Simulation summary

At the r2SCAN+rVV10 level, BaRhSb2 in Cmcm shows a net spin moment of 0.00 μB/atom. At the DFT-r2SCAN level, Sr3CaAg4 in Pm shows a net spin moment of 0.00 μB/atom. According to DFT-r2SCAN, TaAs in I4_1md has a bulk modulus K of 188 GPa. At the DFT-r2SCAN level, Tb2Au2Zn15 in R-3m shows a calculated density of 9.32 g/cm³, a ΔE vs. competing phases of 2 meV/atom and a Fermi-level density of states of 0.31 per eV per atom. At the DFT-r2SCAN level, Gd2WO6 in P2_12_12_1 (remark: the magnetic order is undecided) shows a largest site-resolved magnetic moment of 6.87 μB, a spontaneous magnetization of 0.00 T and an energy advantage of parallel spin alignment over the best alternative arrangement of -1 meV per magnetic atom. At the r2SCAN+rVV10 level, La2Cu3Zn2 in Cmcm shows a mean atomic volume of 19.5 Å³/atom. According to HSE06+D3, C in Immm has a calculated energy gap of 1.40 eV. As measured, C (diamond) has a band gap of 5.47 eV (near room temperature). At the DFT-r2SCAN level, Ca5LaPd6 in Cmmm shows a net spin moment of 0.00 μB/atom. At the DFT-r2SCAN level, Cu16Cd8TiSn7Te32 in I-42m shows a net spin moment of 0.00 μB/atom. At the a hybrid's calculation of manganese's light (HSE06 ΔSCF on r2SCAN+U's structure, scaled to measurement) level, orthorhombic ZnGeN2 in Pna21 shows a Mn²⁺ photoluminescence (PL) energy of 2.083 eV. According to r2SCAN+rVV10, KInSe2 (211) in I-42d has a surface energy of 0.49 J m-2. At the RPBE level, ScIn (110) in P4/mmm (remark: on (110), next to Sc) shows an E_a(H2(g) dissociative adsorption, RPBE) of 0.488 eV and a transition-state energy E_TS for dissociative adsorption of H2 with the RPBE functional of 0.49 eV.